Computed values

| Crystal | Symmetry | System | Method | Atomic volume [Å³ per atom] | experiment |
|---|---|---|---|---|---|
| CaAl2O4 | P21/m | -1.6% biaxial strain in the (001) plane | rigid-ion Morse (force field) | 10 | unstrained CaAl2O4 (P21/c): volume = 12.76 Å³/atom (diffraction) |